formula, symmetry, case, functional, result, experimental value
InTe, Pm-3m, -, PET-OMAD-S (machine-learned potential), V/N 27.1 Å³ per atom, InTe (Fm-3m): volume 29.22 Å³/atom (diffraction)
CO2 phase I, -, -, GGA-PBEsol, effective mass of electrons 0.74 m_0, -
GaAl4N2As3, I-4m2, -, r²SCAN, V/N 16.8 Å³ per atom, -
CaNiSi2 (calcium nickel silicide), P6_3/mmc, "ε_[0001] = +2%, uniaxial", r²SCAN+rVV10, electronic density of states near the Fermi level (within about 0.2 eV) 0.294 states/eV per atom; ΔE vs. the undeformed cell 2.211 meV per atom; σ_uniaxial (tensile > 0) 2.034 GPa, -